## cubic strontium titanium oxide, biaxially strained by -1% in the (111) plane
GGA-PBE results
cell volume per atom: 12.1 Å3/atom
lab value: unstrained SrTiO3 (Pm-3m): volume = 11.85 Å³/atom (diffraction)